Computed values

We ran PET-OMat-S (machine-learned potential) on Mg2SeTe (space group I-42d) (-0.75% biaxial strain in the (100) plane) and found that its cell volume per atom is 30.4 Å^3/atom.

When CrB4 (space group Pnnm) is calculated with r2SCAN, the cell volume per atom is 7.3 Å^3/atom. Experiment gives CrB4 (Immm) a volume of 7.45 Å³/atom (diffraction).

We ran PBEsol on InCsBr<sub>2</sub> (space group R-3m, rhombohedral) ((0001) biaxial strain, ε = +1.5%) and found that its cell volume per atom is 40.4 Å^3/atom.

We ran r2SCAN on Sn2Ge5Si (space group P3m1) and found that its cell volume per atom is 25.4 Å^3/atom.